First-principles data

compound; symmetry; case; method; result; measured
TiPt8; I4/mmm; under uniaxial strain of -0.5% in the [001] direction; DFT (r2SCAN); "unit-cell parameter a 8.376 Å; lattice parameter c 3.896 Å; density 19.54 g/cm^3; average nearest-neighbor distance 2.733 Å; shortest Ti–X distance (X in the first shell) 2.733 Å; distance from Ti to its farthest first-shell neighbor 2.758 Å"; unstrained TiPt8 (I4/mmm): a = 8.312, c = 3.897 Å (diffraction)
PdCuAuIn; Pmmm; -; DFT (r2SCAN); "unit-cell parameter a 3.869 Å; lattice constant b 3.971 Å; lattice parameter c 4.183 Å; density 12.45 g/cm^3; average nearest-neighbor distance 2.772 Å; shortest Pd–X distance (X in the first shell) 2.772 Å"; -
Hg2MgSTe2; I-4m2; biaxially strained by +0.5% in the (110) plane; hybrid DFT (HSE06); "unit-cell parameter a 4.478 Å; lattice parameter c 18.92 Å; density 6.239 g/cm^3; average nearest-neighbor distance 2.703 Å; shortest S–X distance (X in the first shell) 2.627 Å; distance from S to its farthest first-shell neighbor 2.627 Å"; -
Co8Al; I4/mmm; in the ferromagnetic phase; DFT (PBEsol); "unit-cell parameter a 7.409 Å; lattice parameter c 3.474 Å; density 8.681 g/cm^3; average nearest-neighbor distance 2.392 Å"; -
NaLaIn2I6; R3; under uniaxial strain of -1.5% in the [0001] direction; hybrid DFT (HSE06); "unit-cell parameter a 8.586 Å; lattice parameter c 21.65 Å; density 4.156 g/cm^3; average nearest-neighbor distance 3.235 Å; shortest Na–X distance (X in the first shell) 3.219 Å; distance from Na to its farthest first-shell neighbor 3.317 Å"; -
Ag4Al5; P-1; -; DFT (r2SCAN); "unit-cell parameter a 4.965 Å; lattice constant b 4.987 Å; lattice parameter c 7.325 Å; density 6.377 g/cm^3; average nearest-neighbor distance 2.753 Å"; -
Si2C3; C2/m; under uniaxial strain of +1% in the [100] direction; DFT (r2SCAN); "unit-cell parameter a 15.85 Å; lattice constant b 3.015 Å; lattice parameter c 4.370 Å; density 3.053 g/cm^3; average nearest-neighbor distance 1.729 Å; shortest C–X distance (X in the first shell) 1.605 Å"; -
Sc2TiAs3; I4/mmm; -; DFT (r2SCAN); "unit-cell parameter a 3.804 Å; lattice parameter c 16.08 Å; density 5.174 g/cm^3; average nearest-neighbor distance 2.649 Å"; -
Mo2Re2S3Te5; P3m1; -; rVV10; "unit-cell parameter a 3.467 Å; lattice parameter c 26.77 Å; density 7.740 g/cm^3; average nearest-neighbor distance 2.626 Å"; -
ZrNiCuSi2; I-4m2; -; DFT (r2SCAN); "unit-cell parameter a 3.739 Å; lattice parameter c 9.914 Å; density 6.461 g/cm^3; average nearest-neighbor distance 2.409 Å"; -
Ru7Pt; Fmm2; under uniaxial strain of -2% in the [010] direction; DFT (r2SCAN); "unit-cell parameter a 5.460 Å; lattice constant b 8.427 Å; lattice parameter c 9.464 Å; density 13.77 g/cm^3; average nearest-neighbor distance 2.618 Å; shortest Ru–X distance (X in the first shell) 2.613 Å"; -
Rh2Ga2Sn; P-3m1; -; DFT (PBEsol); "unit-cell parameter a 4.364 Å; lattice parameter c 5.098 Å; density 9.164 g/cm^3; average nearest-neighbor distance 2.503 Å"; -